Simulation summary

Mo₂SeTe₃, two-dimensional crystal, in-plane uniaxial ε = +1%, ⊥ shortest lattice translation by DFT-PBEsol => calculated electronic band gap 1.20 eV
GeSi₂O₆ in C222, uniaxially strained by +1% along [001] by DFT-r2SCAN => calculated electronic band gap 4.93 eV
AlB3N4 in Pmm2 by DFT-r2SCAN => calculated electronic band gap 3.51 eV
MgSnSTe in P4/mmm, at 0.5 GPa by DFT-PBE => calculated electronic band gap 0.00 eV
CdZnO₂ in Pmc2₁, +2.25% biaxial strain parallel to (010) by DFT (LDA) => calculated electronic band gap 0.00 eV
MoNbTi₂O₈ in C2/m, at 2 GPa by DFT-PBEsol => calculated electronic band gap 0.00 eV
PbCuS₂ in P4/mmm, fixed PbCuSe₂ cell by DFT-PBEsol => calculated electronic band gap 0.00 eV
InGaAl2O6 in Cm by MS2 => calculated electronic band gap 3.14 eV
MoCl3, sheet by DFT-PBEsol (remark: not the ground state) => calculated electronic band gap 0.40 eV
PbSnBr₂I₂ in R3m by DFT-PBE => calculated electronic band gap 2.10 eV
MgZrH₆ in R-3m by BLYP => calculated electronic band gap 0.00 eV
HfTa₂Nb₂C₅ in R-3m, -4.5% biaxial strain parallel to (0001) by WC => calculated electronic band gap 0.00 eV
SnCdS₂, two-dimensional crystal, fixed SnCdSe₂ cell by DFT-r2SCAN => calculated electronic band gap 1.81 eV
W3MoC4 in Imm2, -0.75% uniaxial strain along [100] by optB88-vdW => calculated electronic band gap 0.00 eV
Pb3Sn3S5Se in Cm, -1.5% biaxial strain in the (001) plane by DFT-PBEsol => calculated electronic band gap 0.00 eV
Ta₃Nb₃C₄N₂ in Pm, uniaxially strained by +3% along [001] by DFT-PBE => calculated electronic band gap 0.00 eV
MnGa₂Se₄ (manganese selenogallate) in I-42m by DFT-PBE (remark: not the ground state) => calculated electronic band gap 0.26 eV [observed: MnGa2Se4 (defective chalcopyrite, I-4): band gap = 2.67 eV (single crystal, 0 K, temperature-dependent optical absorption)]
Al₂SnO₅ in Cmcm by HSE06@PBE => calculated electronic band gap 4.93 eV
Cu₆Hg₃As₄S₁₂ in R3, +3% strain along the [0001] axis, no transverse cell relaxation by r2SCAN0 => calculated electronic band gap 2.03 eV
NbW₂ReS₈ in Pmm2, uniaxially strained by +0.8% along [001] by HSE06@PBE => calculated electronic band gap 1.10 eV
IrAgCd₄In₂ in R3m by DFT-PBEsol => calculated electronic band gap 0.00 eV
α-magnesium dichloride in R-3m, at 1 GPa by BLYP+D3(BJ) => calculated electronic band gap 5.64 eV [observed: MgCl2 (R-3m) at ambient pressure: band gap = 9.2 eV]
Re₂AlB₂ in Cmmm by WC => calculated electronic band gap 0.00 eV
Zn₄SSe₂Te in P3m1 by PW91 => calculated electronic band gap 0.37 eV
SnGeSi10 in Cm by DFT-HSE06 => calculated electronic band gap 0.76 eV
FePtNi6 in P4/mmm by revPBE => calculated electronic band gap 0.00 eV
Ga₂AlN₃ in R3, -1.2% biaxial strain parallel to (0001) by vdW-DF2 => calculated electronic band gap 2.68 eV [observed: Ga2AlN3 (alloy, P63mc): band gap = 4.09 eV (film, photoluminescence peak)]
Pb₃Cd₂Se₅ in C2/m, -1% biaxial strain parallel to (001) by HSE06@PBE => calculated electronic band gap 0.86 eV
TiO2 in P42/nmc by GW (G0W0@PBE) => calculated electronic band gap 3.87 eV [observed: TiO2 (phase not stated): band gap = 3.05 eV (above 800 K)]
Nb₂CN in Pmmm, +2.25% strain along the [010] axis, no transverse cell relaxation by DFT-PBE => calculated electronic band gap 0.00 eV
Mg5Ag in R32 by PW91 => calculated electronic band gap 0.00 eV
CuSnO2 in P4mm, -2% uniaxial strain along [100] by PBE+D3(BJ) => calculated electronic band gap 0.00 eV